{"compound": "ordered Cd₀.₂₅Hg₀.₇₅Te", "space_group": "Pmm2", "system": "neutral Hg vacancy defect (Vac(Hg)) (site 2 of 4), 32-atom cell, from the pure elements", "method": "PBEsol", "formation energy E_f [eV]": 1.63}
{"compound": "Si₃C", "space_group": "P3m1", "system": "neutral Si vacancy defect (Vac(Si)) (site 1 of 9), 36-atom cell", "method": "PBE", "remark": "doubtful: the result may have an error that comes from the set-up or the analysis", "mean outward displacement of first-shell atoms from the defect site [Å]": 0.627}
{"compound": "ordered Cd₀.₅Zn₀.₅Cl₂", "space_group": "C2/m", "method": "optB88-vdW", "calculated smallest valence-to-conduction band gap at the same k-point [eV]": 3.703}
{"compound": "CuAu-type In₀.₅Ga₀.₅As", "system": "under +1.5% of biaxial strain in the (001) plane", "method": "PBE", "a-axis length [Å]": 4.277, "c lattice constant [Å]": 5.904}
{"compound": "MoO₃", "space_group": "P4/nmm", "method": "PET-OMat-S (machine-learned potential)", "atomic volume [Å^3/atom]": 14.6, "observed": "MoO3 (Pnma): volume 12.69 Å³/atom (diffraction)"}
{"compound": "Td-WTe₂", "system": "two-dimensional structure, 2 layers", "method": "optB86b-vdW", "WF [eV]": 4.59, "observed": "WTe2 (Pmn21): work function 4.9 eV ((001) face, laser ARPES)"}
{"compound": "ordered Ba₀.₅Sr₀.₅F₂", "space_group": "R3̄m", "system": "(112̄0) surface plane, 4.3 Å film", "method": "PBE", "electron affinity (EA) [eV]": 1.15}
{"compound": "RuCuAl₄", "space_group": "R3̄m", "system": "(112̄0) surface plane, 8.2 Å film", "method": "PBE", "N(E) within ~0.2 eV of E_F [states/eV per atom]": 0.482}
{"compound": "Zn2SeTe", "space_group": "R3m", "system": "(11-20) surface, 8.4 Å film", "method": "Stillinger-Weber (force field)", "specific surface energy [J m⁻²]": 0.78}
{"compound": "ordered In₀.₇₅Ga₀.₂₅Te", "space_group": "I4̄2m", "method": "SevenNet-l3i5 (machine-learned potential)", "atomic volume [Å^3/atom]": 32.6}
{"compound": "CuGaBr₄", "space_group": "P2/m", "system": "two-dimensional structure, 2 layers", "method": "HSE06", "electron affinity (EA) [eV]": 4.66}
{"compound": "Sr2PbO4-type Cd₂SnO₄", "method": "PBEsol", "atomic volume [Å^3/atom]": 12.6, "observed": "volume 12.51 Å³/atom (diffraction)"}